Computed values

SnGeSiN<sub>4</sub> [Pm, monoclinic] by MACE-MPA-0 (machine-learned potential) => E<sub>f</sub> -0.29 eV atom⁻¹
NiPdGe<sub>2</sub> [Pmn2<sub>1</sub>, orthorhombic], +0.75% biaxial strain in the (001) plane by DFT (r2SCAN) => theoretical band gap 0.00 eV
MgSiN<sub>2</sub> [P3m1, trigonal], +1.5% biaxial strain in the (0001) plane, other dimensions held by mBJ => theoretical direct band gap 2.127 eV; vs lab value: MgSiN2 (Pna21): smallest direct gap 6.35 eV (film, optical transmittance)
NiZrSi<sub>2</sub> [Pmn2<sub>1</sub>, orthorhombic], -0.8% biaxial strain in the (001) plane by MACE-MPA-0 (machine-learned potential) => average volume per atom 14.2 Å³/atom
HfZr<sub>3</sub>O<sub>8</sub> [Amm2, orthorhombic], -0.75% biaxial strain in the (001) plane by DFT (PBE) => theoretical direct band gap 4.345 eV
PtSiCSn [P3m1] by DFT (PBE) => D(E) averaged from about 0.2 eV below to about 0.2 eV above E<sub>F</sub> 0.418 states/eV per atom
tetragonal IrV by DFT (r2SCAN) => D(E) averaged from about 0.2 eV below to about 0.2 eV above E<sub>F</sub> 1.036 states/eV per atom, avg. Fermi velocity v<sub>F</sub> 4.511 10⁵ m/s
GeBi<sub>3</sub>SbS<sub>7</sub> [P3m1, trigonal] by PBE0@PBE => theoretical band gap 1.53 eV